First-principles data

When Ca2 Ge3 La1 Pd1 Pt2 (Amm2, #38) (using the Ca2LaPt2PdSn3 cell parameters) is calculated with optPBE-vdW, the calculated band gap is 0.0 eV.

When Ac2 O4 Zn1 (I4/mmm, #139) is calculated with HSE06, the lattice constant a is 3.960 Å, the lattice constant c is 13.23 Å, the density is 9.339 g/cm³, the mean distance to the nearest neighbour is 2.223 Å, the shortest distance from O to its first shell of neighbours is 1.980 Å and the longest distance from O to its first shell of neighbours is 2.451 Å.

When Nb2 Ru3 Ti3 (Cmmm, #65) is calculated with PET-OMat-S (machine-learned potential), the shear modulus (Hill average) is 72.36 GPa, the Young's modulus (Hill average) is 192.9 GPa, the Poisson's ratio (Hill average) is 0.333, the longitudinal speed of sound in a polycrystal is 5.879 km/s, the transverse speed of sound in a polycrystal is 2.940 km/s and the elastic Debye temperature is 392.2 K.

We ran OFR2 on Zn3CdHgSeTe4 (Pm) (-3% uniaxial strain along [010]) (remark: doubtful: the gap is so narrow that the bands may be crossed or inverted) and found that its calculated band gap is 0.0 eV.

When S1 Sn1 (P6_3/mmc, #194) (1.5 GPa) is calculated with MS1, the calculated band gap is 0.0 eV. Experimentally, S1 Sn1 (orthorhombic, Pnma) at ambient pressure has a band gap of 1.07 eV (ceramic).

We ran r2SCAN on Al2 Ba3 In4 (C2/m, #12) (1.5 GPa) and found that its volume is 31 Å³ per atom.

When Pb1 Rb2 Te2 (Ibam, #72) (+0.75% biaxial strain parallel to (001)) is calculated with TPSS, the calculated band gap is 1.6 eV.

We ran HSE06 on Ba1 In1 O6 Ti2 (Cm, #8) and found that its calculated band gap is 1.1 eV.